Simulation summary

When In₄P₂BiSb (Pmm2, #25) is calculated with PBEsol, the average volume per atom is 30.2 Å^3/atom. We ran r2SCAN on Al₄Ni₅W (P4/mmm, #123) (biaxial ε_∥ = +3%, (001) plane) and found that its average volume per atom is 12.2 Å^3/atom. When Nb2NiBi (P21/m) (-0.5% biaxial strain in the (010) plane) is calculated with HSEsol+SOC, the average volume per atom is 17.4 Å^3/atom. When MgRbCsI₄ (Cmcm, #63) is calculated with r2SCAN, the average volume per atom is 45.4 Å^3/atom. We ran r2SCAN on ordered Rb₀.₅Li₁.₅S (C2/m, #12) (biaxial ε_∥ = +2.25%, (100) plane) and found that its average volume per atom is 21.3 Å^3/atom. When BaNiTe2O8 (R-3) is calculated with LDA, the average volume per atom is 13.4 Å^3/atom. We ran r2SCAN on Pt₂Nb₅ (I4/mmm, #139) and found that its average volume per atom is 17.4 Å^3/atom. We ran optPBE-vdW on L12 Pd₃Ti and found that its average volume per atom is 15.2 Å^3/atom. As measured, it has a volume of 13.94 Å³/atom (diffraction). We ran PET-OMat-S (machine-learned potential) on Ni₂Rh₅ (I4/mmm, #139) and found that its average volume per atom is 13.2 Å^3/atom. We ran vdW-DF on CdCu₂GeS₄ (Pmn2₁, #31) (P = 12 GPa) and found that its average volume per atom is 18.9 Å^3/atom. Measurements on CdCu2GeS4 (Pmn21) at ambient pressure find a volume of 19.85 Å³/atom (diffraction). We ran r2SCAN on UBC (Cmcm, #63) (biaxial ε_∥ = +1.6%, (001) plane) and found that its average volume per atom is 12.0 Å^3/atom. We ran PET-OMat-S (machine-learned potential) on CrTi₂CN₂ (Fmm2, #42) (P = 4 GPa) and found that its average volume per atom is 9.4 Å^3/atom. When GaBaP₂O₈ (C2/m, #12) is calculated with PBEsol, the average volume per atom is 13.5 Å^3/atom. When GaInS₃ (P6₁, #169) (biaxial ε_∥ = +1%, (0001) plane) is calculated with HSE06, the average volume per atom is 24.5 Å^3/atom. When C₁₀H₇F₂N₃O (P1̄, #2) (P = 1 GPa) is calculated with rVV10, the average volume per atom is 9.4 Å^3/atom. Experimentally, C10H7F2N3O (P-1) at ambient pressure has a volume of 10.66 Å³/atom (294 K, diffraction). We ran SevenNet-l3i5 (machine-learned potential) on NiAg (P4/mmm, #123) and found that its average volume per atom is 14.5 Å^3/atom.